Simulation summary

Task: estimate the r2SCAN+U result for MgTiO3 (space group R3) (no spin).
Answer: V/N 10.3 Å^3/atom
Measurements on MgTiO3 (R-3) find a volume of 10.25 Å³/atom (diffraction).

Q: What does r2SCAN give for monoclinic AgAs2O6 (space group C2/m)?
A: The V/N is 11.0 Å^3/atom.

Task: estimate the r2SCAN result for trigonal SnAg2F6 (space group P-31m).
Answer: V/N 15.3 Å^3/atom

Task: estimate the r2SCAN result for CaAu2(CN)4 (space group P2/m).
Answer: V/N 18.1 Å^3/atom

Task: estimate the PBEsol result for SmAgSb2 (space group P4/nmm).
Answer: V/N 24.0 Å^3/atom

Q: What does r2SCAN give for tetragonal In2IrRh (space group P4/mmm)?
A: The V/N is 16.6 Å^3/atom.

Q: What does PBE give for orthorhombic ScTeCl (space group Pmmn)?
A: The V/N is 32.4 Å^3/atom.

Task: estimate the r2SCAN result for CsRbHfO3 (space group P21/m).
Answer: V/N 20.4 Å^3/atom

Q: What does r2SCAN give for tetragonal MoGeSi (space group I4mm)?
A: The V/N is 14.2 Å^3/atom.

Q: What does LDA give for tetragonal GaNi8Nb (space group P4/m)?
A: The V/N is 10.9 Å^3/atom.

Task: estimate the r2SCAN+rVV10 result for monoclinic IrSBr (space group C2/m).
Answer: V/N 21.3 Å^3/atom

Q: What does PBE+D3 give for (POCl3)2(Cl2) (space group P-1)?
A: The V/N is 26.9 Å^3/atom.

Q: What does r2SCAN give for antifluorite Na2Se (spin polarization neglected)?
A: The V/N is 26.0 Å^3/atom.
Experiment gives Na2Se (Fm-3m) a volume of 26.31 Å³/atom (diffraction).

Q: What does r2SCAN give for monoclinic W2LiBO8 (space group P2)?
A: The V/N is 11.9 Å^3/atom.

Q: What does PBE give for rhombohedral CrBaF6 (space group R-3m)?
A: The V/N is 14.6 Å^3/atom.
Experiment gives it a volume of 13.83 Å³/atom (diffraction).

Task: estimate the vdW-DF3-opt2 result for rhombohedral LaOBr (space group R-3m).
Answer: V/N 24.0 Å^3/atom
Measurements on LaOBr (P4/nmm) find a volume of 21.31 Å³/atom (diffraction).

Q: What does r2SCAN give for cubic Ir2LiSb (space group Fm-3m)?
A: The V/N is 14.6 Å^3/atom.

Q: What does HSE06 give for trigonal Ga5Dy7Ba18O36 (space group P321)?
A: The V/N is 16.5 Å^3/atom.

Task: estimate the r2SCAN result for rhombohedral Ga4B6O15 (space group R3).
Answer: V/N 10.7 Å^3/atom

Task: estimate the r2SCAN result for BaMg2P2 (space group P-3m1).
Answer: V/N 25.1 Å^3/atom

Task: estimate the r2SCAN result for monoclinic Sr2BC3N3 (space group C2).
Answer: V/N 15.4 Å^3/atom

Q: What does r2SCAN give for cubic GaZnMn6C2 (space group Fm-3m)?
A: The V/N is 12.6 Å^3/atom.

Task: estimate the r2SCAN+U result for monoclinic Fe2SrO4 (space group P21/m).
Answer: V/N 13.1 Å^3/atom
In experiments on Fe2SrO4 (P21/c), the volume is 14.32 Å³/atom (diffraction).

Q: What does PBE give for MnCoGe (space group P4/nmm)?
A: The V/N is 13.5 Å^3/atom.